DFT results

paraelectric antimony sulfoiodide / PBE0 / theoretical lowest direct bandgap: 3.16 eV; vs measured: smallest direct gap = 1.88 eV (paraelectric, along c, 298 K, E parallel to c, absorption edge)
Ca₅(BO₃)₃F (Cm) / r²SCAN+D4 / volume: 12.5 A^3/atom; vs measured: volume = 12.59 Å³/atom (diffraction)
DyCuGe (P63mc) / r2SCAN / volume: 18.7 A^3/atom
hcp Hf (P63/mmc) / HSE06+D3 / incompressibility: 118 GPa; vs measured: bulk modulus = 110 GPa (hexagonal)